DFT-PBEsol run on Pb3Hg2Te5 (space group C2/m, monoclinic), +2.4% (100) biaxial strain finished: maximum distance from Pb to its first-shell neighbors = 3.216 Å, strain perpendicular to the (100) plane = -3.013 %
DFT-PBE run on SnSi2C3 (space group Imm2, orthorhombic) finished: electronic density of states near the Fermi level (within about 0.2 eV) = 0.254 states/eV per atom
DFT-PBE run on ordered GaSb0.5As0.5 (space group Pmm2, orthorhombic), +2% (001) biaxial strain finished: energy difference ΔE with respect to the unstrained lattice = 5.397 meV per atom, direction-averaged in-plane stress σip (positive for tension) = 1.657 GPa
PET-OMAD-S (machine-learned potential) run on LiCuBr2 (space group Pmn21) finished: lowest zone-center optical phonon frequency (negative if imaginary) = 32.21 cm^-1
DFT (LDA) run on Cd4SnSeTe4 (space group R3m, rhombohedral) finished: calculated band gap = 0.00 eV
DFT (LDA) run on Rh4Ti3Al (space group Im-3m) (remark: doubtful: it includes the strain energy of another functional's geometry) finished: ΔEf = -0.83 eV atom⁻¹
DFT-PBEsol run on 2H-silicon carbide (space group P6_3mc, hexagonal), initially wurtzite finished: average volume per atom = 10.3 Å³/atom; vs measured: volume 10.34 Å³/atom (diffraction)
GFN1-xTB (tight binding) run on Si7C3Ge4 (space group R3m, rhombohedral), -3% (0001) biaxial strain, out-of-plane dimension fixed finished: calculated band gap = 0.00 eV